Within DFT (LDA), Nb4GaC3 (P63/mmc) is found to have a calculated VBM–CBM gap of 0.0 eV.
Within DFT-HSE06, WAu7 (I4/mmm) is found to have a calculated VBM–CBM gap of 0.0 eV.
SnGe (Pmma) was studied in WC, where its calculated VBM–CBM gap equals 0.0 eV.
GdScGa (I4/mmm) was studied in DFT-PBEsol, where its calculated VBM–CBM gap equals 0.0 eV.
Zr2S (P63/mmc) (at 2.5 GPa) was studied in HSE12s, where its calculated VBM–CBM gap equals 0.0 eV.
Within DFT-PBEsol, Hg6Zn4Se2TeS7 (Pm) is found to have a calculated VBM–CBM gap of 0.0 eV.
Within DFT-HSE06, chalcopyrite ZnSnAs2 (I-42d) is found to have a calculated VBM–CBM gap of 0.7 eV. As measured, ZnSnAs2 (I-42d) has a band gap of 0.7 eV (polycrystal, thermal gap from Arrhenius slope of high-temperature conductivity).
Pb3SnSeTe2S (Pmm2) was studied in GW (G0W0@HSE06) (remark: doubtful: the k-points may have missed a band edge, or a crossing of bands), where its calculated VBM–CBM gap equals 0.6 eV.
Within r2SCAN-L, SrY2S3 (P-3m1) (P3m1 order with 17% unlike pairs) is found to have a calculated VBM–CBM gap of 0.0 eV.
U4ReOsAl6 (P-3m1) (+4.5% uniaxial strain along [0001], other dimensions held) was studied in DFT-r2SCAN, where its calculated VBM–CBM gap equals 0.0 eV.
TiZr6Bi (P3) was studied in DFT-HSE06, where its calculated VBM–CBM gap equals 0.0 eV.
Within DFT-HSE06, Zr6Co4AgAu (I4/mmm) (+1% uniaxial strain along [001]) is found to have a calculated VBM–CBM gap of 0.0 eV.
TaCo (R-3m) was studied in DFT-HSE06, where its calculated VBM–CBM gap equals 0.0 eV.
Within WC, CsCrS2 (Immm) is found to have a calculated VBM–CBM gap of 0.0 eV.
Within DFT-HSE06, Ag2MnI6 (Fm-3m) is found to have a calculated VBM–CBM gap of 0.0 eV.
Within DFT-PBEsol, Hg2Zn5S5Se2 (R3m) (-0.8% biaxial strain in the (0001) plane) is found to have a calculated VBM–CBM gap of 0.6 eV.
BaLaZnNbO6 (P1) was studied in GW (G0W0@r2SCAN), where its calculated VBM–CBM gap equals 5.2 eV.
Within rVV10, Co2AlSi (Fm-3m) (no spin) is found to have a calculated VBM–CBM gap of 0.0 eV.
Within DFT-HSE06, YNiMn (Pmma) is found to have a calculated VBM–CBM gap of 0.0 eV.
Within OFR2, Pb3Sn3S2Se4 (P-3m1) is found to have a calculated VBM–CBM gap of 0.0 eV.
Within DFT-HSE06, Mo2CrTiN4 (P-3m1) is found to have a calculated VBM–CBM gap of 0.0 eV.
ZnCoCr3AlSe8 (R3m) was studied in DFT-HSE06 (remark: not the ground state), where its calculated VBM–CBM gap equals 1.3 eV.
Within DFT-HSE06, CrP2Se6 (R3) is found to have a calculated VBM–CBM gap of 0.0 eV.
Within optB88-vdW, La2AlSi (Amm2) (-1.5% biaxial strain in the (010) plane) is found to have a calculated VBM–CBM gap of 0.0 eV.